At the DFT-PBE level, CoCu2Al2 (R3m) (+2% biaxial strain in the (0001) plane, other dimensions held) shows an average nearest-neighbor distance of 2.525 Å, a smallest first-neighbour distance of cobalt of 2.451 Å and a distance from Co to its farthest first-shell neighbor of 2.768 Å. At the PET-OMat-S+D3(BJ) (machine-learned potential) level, HgBe3S3Se (P3m1, No. 156) (remark: without LO-TO splitting) shows a highest phonon wavenumber at q = 0 (without LO–TO splitting) of 652 cm^-1. At the PET-OMat-S (machine-learned potential) level, Pt8GeSi3 (Pm) (remark: without LO-TO splitting) shows a highest phonon wavenumber at q = 0 (without LO–TO splitting) of 412 cm^-1. According to DFT-PBE, trirutile Cr2TeO6 (ε_biax = +0.75% in the (001) plane) (remark: not the ground state) has a maximum spin magnetic moment on a single atom of 2.764 μB and a mean in-plane stress σ_∥ (positive = tensile) of 2.542 GPa. In the lab, unstrained Cr2TeO6 (P42/mnm) shows an ordered moment of 2.45 μB (powder, for Cr, 4.2 K, neutron diffraction). At the DFT-PBEsol level, a two-dimensional crystal of BAs shows an electron affinity (EA) of 4.22 eV. At the MACE-MPA-0 (machine-learned potential) level, Sr3NbRu2O9 (Cmmm) (+1% biaxial strain in the (001) plane) shows an atomic volume of 13.2 Å³ per atom. At the DFT (LDA) level, MgO (Fm-3m, No. 225) (+3% biaxial strain in (111), no Poisson relaxation) (remark: without LO-TO splitting) shows a highest phonon wavenumber at q = 0 (without LO–TO splitting) of 352 cm^-1. Measurements on unstrained MgO (rocksalt, Fm-3m) find a highest zone-centre phonon of 396 cm⁻¹ (single crystal, 300 K, infrared spectroscopic ellipsometry). At the DFT-PBE level, SrTaRu2Si2 (P4mm, No. 99) shows a calculated density of 7.233 g/cm3, an average nearest-neighbor distance of 2.600 Å, a cell length a of 4.100 Å, a unit cell dimension c of 7.198 Å and an average Ta-site bond length (9 nearest neighbors) of 2.796 Å. According to DFT-r2SCAN, Ag2TiMoO6 (P4/mmm, No. 123) has an atomic volume of 11.6 Å³ per atom. At the DFT-PBEsol level, Zn3SSe2 (P-3m1) shows an atomic volume of 17.5 Å³ per atom. According to DFT-r2SCAN, AgO (P42/mmc) (+0.75% biaxial strain in the (001) plane) has a lowest q = 0 optical phonon frequency ν_opt (minus sign if imaginary) of 116.9 cm^-1. At the DFT-PBE level, C15b HfNi5 (under uniaxial strain of +3% in the [110] direction, other dimensions fixed) (remark: doubtful) shows a spin polarization around the Fermi energy of -19.76 % and a maximum spin magnetic moment on a single atom of 0.230 μB. At the DFT-PBEsol level, TaVSe5 (I4mm, No. 107) (under 1.5 GPa) shows a cell length a of 6.559 Å, a unit cell dimension c of 11.40 Å, a calculated density of 4.245 g/cm3, an average nearest-neighbor distance of 2.309 Å, a smallest first-neighbour distance of tantalum of 2.338 Å and a distance from Ta to its farthest first-shell neighbor of 2.439 Å. According to MACE-MPA-0 (machine-learned potential), Mn6SiGeC2 (P4/mmm, No. 123) has an atomic volume of 11.1 Å³ per atom. According to DFT-PBEsol, SnSiO4 (C2) (remark: doubtful) has a m_h* (harmonic average over directions) of 7.898 m_e. At the DFT (LDA) level, TiPt (Pm-3m, No. 221) (same cell size and shape as HfPt) shows a computed band gap E_g of 0.00 eV. At the MACE-MPA-0 (machine-learned potential) level, NaAuClBr (R3m, No. 160) shows a C44 of 1.41 GPa. According to DFT-r2SCAN, CoNiSi4 (R-3m) has a mean density of states in a window of roughly ±0.4 eV centred on E_F of 0.176 states/eV per atom. According to DFT-PBEsol, BiVO4 (Cmmm, No. 65) has a cell length a of 6.979 Å, a cell parameter along the b axis of 7.038 Å, a unit cell dimension c of 3.092 Å, a calculated density of 7.083 g/cm3 and an average nearest-neighbor distance of 1.939 Å. Experimentally, BiVO4 (pucherite, Pbcn) has a density of 6.63 g/cm³ (calculated from unit cell, X-ray). According to DFT-PBE, Ca3SnO (Pm-3m) (on the lattice of Sr3SnO) has an average nearest-neighbor distance of 2.804 Å and an average Ca-site bond length (2 nearest neighbors) of 2.590 Å. According to vdW-DF-cx, AuCu3Sn4 (P2/m, No. 10) has a ΔE_f of 0.00 eV atom⁻¹. At the DFT-PBE level, Li3FeN2 (Ibam, No. 72) ([001]–[100] shear strain: +5.4%) shows a computed band gap E_g of 0.00 eV. According to CHGNet 0.3.0 (machine-learned potential), KNiP3O9 (R3) (+1.5% biaxial strain in the (11-20) plane) has an atomic volume of 15.5 Å³ per atom. Experiment gives unstrained KNiP3O9 (R3) a volume of 14.58 Å³/atom (diffraction). At the PET-OMat-S (machine-learned potential) level, Sn2CGe (R3m, No. 160) shows an incompressibility of 62 GPa. According to DFT-r2SCAN, Ti2WGe6 (C222, No. 21) (ε_biax = -1.5% in the (001) plane) has a mean density of states in a window of roughly ±0.2 eV centred on E_F of 0.294 states/eV per atom, an E(ε) − E(0) of 7.812 meV atom⁻¹ and a mean in-plane stress σ_∥ (positive = tensile) of -5.463 GPa. At the DFT-PBEsol level, LiPbSi (P63/mmc, No. 194) (same cell size and shape as LiPbGe) (remark: doubtful) shows a mean density of states in a window of roughly ±0.2 eV centred on E_F of 0.433 states/eV per atom. At the PET-MAD-S 1.6 (machine-learned potential) level, η-AuSn4 (Ccce) (+1.5% biaxial strain in the (010) plane, other dimensions held) shows an E(ε) − E(0) of 4.329 meV atom⁻¹ and a mean in-plane stress σ_∥ (positive = tensile) of 1.743 GPa. According to rev-vdW-DF2, W2Mo2STe7 (Pm, No. 6) ([100] axis strained uniaxially by +2%) has a conduction-band effective mass of 0.65 m_e. At the DFT (LDA) level, ZrTaGe2Si2 (C2, No. 5) shows a mean density of states in a window of roughly ±0.2 eV centred on E_F of 0.259 states/eV per atom. At the DFT-PBE level, La3Ni3Zn (Cmcm, No. 63) shows an atomic volume of 21.3 Å³ per atom. At the SevenNet-l3i5+D3(BJ) (machine-learned potential) level, Te3Cl2 (P21/c) shows an atomic volume of 29.7 Å³ per atom. Experiment gives it a volume of 30.26 Å³/atom (diffraction). At the DFT-r2SCAN level, SiO2 (C2221, No. 20) (ε_biax = -3% in the (100) plane) shows a cell length a of 4.882 Å, a cell parameter along the b axis of 8.579 Å, a unit cell dimension c of 7.958 Å, a calculated density of 2.395 g/cm3, an average nearest-neighbor distance of 1.604 Å and a smallest first-neighbour distance of silicon of 1.596 Å. When SiO2 (C2221) is measured, a = 5.034, b = 8.755, c = 8.212 Å (diffraction, on the paper's own axes). When unstrained SiO2 (α-tridymite, C2221) is measured, the density is 2.26 g/cm³.